Calculations on a 2D sheet of ordered MoSe1.25S0.75 [Cm] (2L) with HSE06@PBE yield a calculated lowest direct band-gap energy E_dir of 1.882 eV. Calculations on a 2D sheet of beta-gallium selenide (3L) with LDA (VWN) yield a calculated lowest direct band-gap energy E_dir of 1.137 eV. In experiments on bulk GaSe (P63/mmc), the smallest direct gap is 1.97 eV (powder, diffuse reflectance). With HSE03, we obtain for the (11-20) surface of GeC5 [P3m1] (5.5 Å film) (remark: doubtful: the gap is so narrow that the bands may be crossed or inverted) a calculated lowest direct band-gap energy E_dir of 0.268 eV. Calculations on a 2D sheet of ordered BiSbS1.5Te1.5 [C2/m] (layer count 1) with optB88-vdW yield a calculated lowest direct band-gap energy E_dir of 1.126 eV. Calculations on the (110) surface plane of zinc-blende cadmium selenide (4.3 Å thick) with GLLB-SC yield a calculated lowest direct band-gap energy E_dir of 3.371 eV. Experiment gives bulk CdSe (zincblende, F-43m) a band gap of 1.7 eV (300 K). Calculations on the (010) surface plane of indium gallium arsenide (InGa5As6) [Cm] (12.4 Å thick) with LDA (remark: doubtful: the result may owe much to the strain of another method's geometry) yield a calculated lowest direct band-gap energy E_dir of 0.655 eV. With HSE06@PBE, we obtain for a 2D sheet of ordered In0.5Al0.25Ga0.25Se0.5Te0.5 [Pm] (2L) a calculated lowest direct band-gap energy E_dir of 1.493 eV. With r2SCAN, we obtain for a 2D sheet of SSeW [P-3m1] (layer count 1) a calculated lowest direct band-gap energy E_dir of 1.935 eV. Measurements on SSeW (alloy, P63/mmc) find an optical gap of 1.77 eV (1 layer, micro-photoluminescence peak). With HSEsol, we obtain for ordered Sc0.5In0.5N [R-3m] a calculated lowest direct band-gap energy E_dir of 3.427 eV. With LDA, we obtain for Cd2ZnS2Se [I-4m2] a calculated lowest direct band-gap energy E_dir of 0.833 eV. With HSEsol, we obtain for the (001) surface plane of rock-salt tin telluride (18.9 Å thick) (remark: doubtful: the step to a band edge, which was taken from another method's bands, may not hold here) a calculated lowest direct band-gap energy E_dir of 0.447 eV. When bulk SnTe (rock salt, Fm-3m) is measured, the band gap is 0.18 eV. Calculations on the (001) surface plane of GeN2OSi [P2_1] (4.8 Å thick) with HSE06 yield a calculated lowest direct band-gap energy E_dir of 4.211 eV. Calculations on the (11-20) surface of Al2PAs [P3m1] (5.9 Å film) with PBEsol yield a calculated lowest direct band-gap energy E_dir of 1.351 eV. With r2SCAN+D3(BJ), we obtain for a 2D sheet of SSeZr [C2/m] (2L) a calculated lowest direct band-gap energy E_dir of 1.078 eV. With HSE06@PBE, we obtain for Mg2S3Se3SnZn3 [P31m] a calculated lowest direct band-gap energy E_dir of 1.680 eV. With PBE, we obtain for GeTiO4 [P-421m] a calculated lowest direct band-gap energy E_dir of 1.488 eV. Calculations on cesium palladium platinum selenide (Cs2PdPt2Se4) [Fmmm] with HSE06@PBE yield a calculated lowest direct band-gap energy E_dir of 1.697 eV. With PBE+rVV10L, we obtain for a 2D sheet of SSe5Sn3 [R3] (2L) a calculated lowest direct band-gap energy E_dir of 0.839 eV. Experimentally, bulk SSe5Sn3 (alloy, P-3m1) has an optical gap of 1.41 eV (300 K, piezoreflectance). Calculations on the (010) surface of ZrO2 [Pnma] (6.8 Å film) with PBE0@PBE yield a calculated lowest direct band-gap energy E_dir of 6.105 eV. Measurements on bulk ZrO2 (monoclinic, P21/c) find a smallest direct gap of 5.3 eV (electron energy loss spectroscopy). With LDA, we obtain for the (11-20) surface of Ga2Al2PAs3 [R3m] (7.9 Å film) a calculated lowest direct band-gap energy E_dir of 1.436 eV. Calculations on the (001) surface plane of Al2Ga2GeO8 [C2/m] (7.6 Å thick) with r2SCAN yield a calculated lowest direct band-gap energy E_dir of 2.015 eV. With HSE06@PBE, we obtain for the (001) surface plane of B1 zinc oxide (6.5 Å thick) a calculated lowest direct band-gap energy E_dir of 3.425 eV. Experiment gives bulk ZnO (wurtzite, P63mc) a band gap of 3.2 eV. Calculations on the (100) surface plane of ordered Mg0.5Zn0.5O [Pmn2_1] (8.2 Å thick) with PW91 yield a calculated lowest direct band-gap energy E_dir of 2.355 eV. Experiment gives Mg0.5Zn0.5O (alloy, P63mc) a band gap of 4.5 eV (film). Calculations on the (110) surface plane of AlAs (aluminum arsenide) (6.1 Å thick) with LDA yield a calculated lowest direct band-gap energy E_dir of 0.589 eV. Measurements on bulk AlAs (zincblende, F-43m) find a smallest direct gap of 3.03 eV (300 K, excitonic gap, high impurity content, photoluminescence).